Simulation summary

VMoS$_4$ (P$\bar{6}$m2, no. 187) by PBE (remark: doubtful: it includes the strain energy of another functional's geometry) -> enthalpy of formation -0.9 eV atom⁻¹
Ag$_4$ScMg$_3$ (Im$\bar{3}$m, no. 229) by MS2 (remark: doubtful: it includes the strain energy of another functional's geometry) -> enthalpy of formation -0.2 eV atom⁻¹
NbP (Pnma, no. 62) by PBEsol -> enthalpy of formation -1.0 eV atom⁻¹
VRu$_3$O$_6$ (R3, no. 146) by PBE (remark: doubtful) -> enthalpy of formation -1.3 eV atom⁻¹
Co2AgCu3 (Pm) by r2SCAN (remark: doubtful: it includes the strain energy of another functional's geometry) -> enthalpy of formation 0.2 eV atom⁻¹
HfSiO$_4$ (R$\bar{3}$m, no. 166) by SCAN (remark: doubtful: it includes the strain energy of another functional's geometry) -> enthalpy of formation -3.2 eV atom⁻¹; vs lab value: HfSiO4 (hafnon (zircon structure), I41/amd): formation enthalpy = -2050.6 kJ/mol (298 K, drop solution calorimetry)
SrSi2 (P4132) by WC -> enthalpy of formation -0.4 eV atom⁻¹; vs lab value: SrSi2 (I41/amd): formation enthalpy = -120.9 kJ/mol (298 K, Knudsen effusion mass spectrometry and weight loss)
NiP$_3$ (Im$\bar{3}$, no. 204) by PBEsol -> enthalpy of formation -0.4 eV atom⁻¹; vs lab value: formation enthalpy = -157.8 kJ/mol (298 K, relative to white phosphorus)
ZnCdCa$_2$O$_4$ (P4/mmm, no. 123) by PBE -> enthalpy of formation -2.0 eV atom⁻¹
ZnCaO$_2$ (I4$_1$/amd, no. 141) by LAK -> enthalpy of formation -2.4 eV atom⁻¹
Ni$_{12}$Pt$_3$Tm (P4/mmm, no. 123) by PBE -> enthalpy of formation -0.1 eV atom⁻¹
W3TiSi5 (Cm) by SevenNet-l3i5 (machine-learned potential) -> enthalpy of formation -0.4 eV atom⁻¹
VAg$_2$O$_3$F (C2/c, no. 15) by PBE+U -> enthalpy of formation -1.6 eV atom⁻¹
Nb$_2$CdZnO$_7$ (Imma, no. 74) by r2SCAN -> enthalpy of formation -2.3 eV atom⁻¹
B2 RhMn by PBE -> enthalpy of formation -0.2 eV atom⁻¹
CdSe (P3221) by PBE -> enthalpy of formation -0.5 eV atom⁻¹; vs lab value: CdSe (P63mc): formation enthalpy = -144.8 kJ/mol
Al$_2$SbAs (R3m, no. 160) by MS2 (remark: doubtful: it includes the strain energy of another functional's geometry) -> enthalpy of formation -0.4 eV atom⁻¹
CoMnCaP$_2$ (I$\bar{4}$m2, no. 119) by AM05 (remark: doubtful: it includes the strain energy of another functional's geometry) -> enthalpy of formation -0.9 eV atom⁻¹
In$_6$P$_3$As$_2$Sb (P3m1, no. 156) by PW91 -> enthalpy of formation -0.2 eV atom⁻¹
Na$_7$LiO$_4$ (C2/m, no. 12) by MACE-MPA-0 (machine-learned potential) -> enthalpy of formation -1.3 eV atom⁻¹
TiZr$_3$N$_2$ (Pm, no. 6) by PET-MAD-S 1.6 (machine-learned potential) -> enthalpy of formation -1.4 eV atom⁻¹
Pd$_4$GeTi (P$\bar{6}$m2, no. 187) by PBEsol -> enthalpy of formation -0.5 eV atom⁻¹
ZnPbO$_2$ (P4/nmm, no. 129) by LAK (remark: doubtful: it includes the strain energy of another functional's geometry) -> enthalpy of formation -1.4 eV atom⁻¹
PbZn$_2$GeO$_6$ (R3, no. 146) by r2SCAN (remark: doubtful: it includes the strain energy of another functional's geometry) -> enthalpy of formation -1.5 eV atom⁻¹